Simulation summary

* CsRb$_2$TlCl$_6$ (R3, rhombohedral): HSE06 calculated E$_g$^dir 4.037 eV, Hill-averaged shear modulus G$_H$ 4.67 GPa, Hill-averaged Young's modulus 12.56 GPa, elastic tensor component C$_{11}$ 22.51 GPa, elastic tensor component C$_{12}$ 13.46 GPa, elastic tensor component C$_{13}$ 10.36 GPa
* ordered Cd$_{0.5}$Hg$_{0.25}$Zn$_{0.25}$Se$_{0.5}$S$_{0.5}$ (Pmm2, orthorhombic): GLLB-SC CBM effective mass 0.10 m₀
* RhPtGe (F$\bar{4}$3m, cubic): optB86b-vdW DOS near E$_F$ (about ±0.2 eV) 0.370 states/eV per atom, average Fermi velocity 7.943 10⁵ m/s
* zinc-blende MgSe, at p = 1 GPa: r²SCANh calculated E$_g$^dir 3.973 eV [measured: MgSe (zinc blende, F-43m) at ambient pressure: band gap = 4.05 eV (300 K)]
* Mg$_6$Al$_2$N (Fm$\bar{3}$m, cubic), same cell size and shape as Mg$_6$In$_2$N: PBEsol calculated E$_{gap}$ 0.0 eV
* PtNbSe$_4$ (P2/m, monoclinic): rVV10 wavenumber of the lowest-lying optical phonon at the Brillouin zone centre (negative if imaginary) -108.1 cm^-1
* MnAlF$_5$ (Immm, orthorhombic), (100) plane strained biaxially by +1.6%: LDA largest local magnetic moment (spin contribution) 4.566 μB [measured: unstrained MnAlF5 (phase not stated): ordered moment = 4.05 μB (for Mn, 1.2 K)]
* ordered Na$_{0.5}$K$_{0.5}$F (R$\bar{3}$m, rhombohedral): SCAN+rVV10 calculated E$_{gap}$ 7.0 eV
* Zr3W3Ge2Si (P-62m): PBEsol formation energy from the elements -0.5 eV/atom
* Ni$_3$Al$_2$Bi (P$\bar{6}$m2, hexagonal): revTPSS DOS near E$_F$ (about ±0.2 eV) 0.419 states/eV per atom
* bcc Ba, (001) plane strained biaxially by +3%: PBEsol volume per atom 60 Å3/atom [measured: unstrained Ba (Im-3m): volume = 62.50 Å³/atom (5 K, diffraction)]
* ScPd$_5$S (P4/mmm, tetragonal): HSE03+SOC (remark: doubtful: the average over energy may be far from the value at the Fermi level itself, and can even change the other way) DOS near E$_F$ (about ±0.2 eV) 0.385 states/eV per atom